K2Cu3US5 (Cmcm): calculated and measured properties

Volume: lab: 21.63 Å³/atom (153 K, diffraction) | calculated: r²SCAN 21.99 Å³/atom; r2SCAN+rVV10 21.45 Å³/atom